Calculated properties

Crystal & Symmetry & System & Method & Remark & Result & measured \\
\hline
1T-palladium ditelluride & - & ε_[1$\bar{1}$00] = -2%, uniaxial & DFT (PBEsol) & - & DOS within ~0.2 eV of E$_F$ 0.491 states/eV per atom; strain energy E$_s$ 2.111 meV atom⁻¹; uniaxial tensile stress (negative in compression) -1.518 GPa & - \\
face-centered tetragonal indium & - & under 3 GPa & r2SCAN meta-GGA & doubtful & volume per atom 25 Å³ per atom & In (I4/mmm) at ambient pressure: volume = 25.49 Å³/atom (diffraction) \\
Ir$_{11}$Ni & P$\bar{6}$m2, #187 & under 4 GPa & DFT (PBE) & - & DOS within ~0.4 eV of E$_F$ 1.272 states/eV per atom & - \\
strontium titanate (SrTiO$_3$) & P4mm, #99 & under 5 GPa & LAK & - & calculated electronic band gap 2.4 eV & SrTiO3 (perovskite) at ambient pressure: band gap = 3.2 eV (approximate value) \\
cesium hexachlorogermanate (Cs$_2$GeCl$_6$) & Fm$\bar{3}$m, #225 & - & DFT (PBE) & - & heat of formation -1.4 eV per atom & formation enthalpy = -1451 kJ/mol (single crystal, 298 K) \\
Sr$_2$MgGe$_2$O$_7$ & P$\bar{4}$2$_1$m, #113 & ε_[001] = +1%, uniaxial & DFT (PBEsol) & - & m$_e$* 0.40 m_0 & - \\
CoNi$_2$Al$_3$ & P4/mmm, #123 & - & r2SCAN meta-GGA & - & DOS within ~0.4 eV of E$_F$ 0.404 states/eV per atom; spin polarisation of the electronic states near the Fermi level 10.38 %; largest atomic spin magnetic moment 0.693 μB & - \\
GeSi2N4 & Pm & +0.5% biaxial strain in the (100) plane & PET-OMat-S (machine-learned potential) & - & strain energy E$_s$ 0.688 meV atom⁻¹; average of the two in-plane principal stresses (tension taken as positive) 1.969 GPa & - \\
perovskite SrTaNO$_2$ & - & - & DFT (PBEsol) & - & lattice parameter a 5.595 Å; cell parameter along the c axis 8.201 Å; mass per unit volume 8.139 g/cm^3; avg. NN distance r$_{NN}$ 2.138 Å; min. Ta–1NN distance 2.019 Å; longest Ta–neighbour distance in the first coordination sphere 2.050 Å & a = 5.703 Å (tetragonal perovskite, powder, X-ray Rietveld refinement) \\
Sb2SSeTe & R3m & - & DFT-LDA & - & heat of formation -0.2 eV per atom & - \\
wurtzite cadmium selenide & P6$_3$mc, #186 & ε_[0001] = -2%, uniaxial & rev-vdW-DF2 & without LO-TO splitting & ω$_{max}$(Γ) 183 1/cm & - \\
germanium selenide (GeSe) & - & isolated sheet, biaxial strain ε$_∥$ = +1.5% & DFT (PBEsol) & - & softest optical mode frequency at q = 0 (negative if unstable) 70.54 1/cm & - \\
GaAlAsSb & P3m1, #156 & (0001) plane strained biaxially by +1% & DFT (PBEsol) & - & strain energy E$_s$ 2.093 meV atom⁻¹; average of the two in-plane principal stresses (tension taken as positive) 1.359 GPa & - \\
Sn2SeTe & R-3m & - & MACE-MPA-0 (machine-learned potential) & - & volume per atom 30 Å³ per atom & - \\
iron digermanide (FeGe$_2$) & Fmmm, #69 & (110) plane strained biaxially by +1% & DFT (PBE) & doubtful: the run may have ended in a false, metastable or unconverged electronic or spin state & DOS within ~0.4 eV of E$_F$ 0.473 states/eV per atom; largest atomic spin magnetic moment 1.329 μB & unstrained FeGe2 (tetragonal Al2Cu type, I4/mcm): ordered moment = 1.2 μB (for Fe) \\
sodium thioantimonite (Na$_3$SbS$_3$) & R3c, #161 & - & HSE06@PBE & - & calculated electronic band gap 3.3 eV & - \\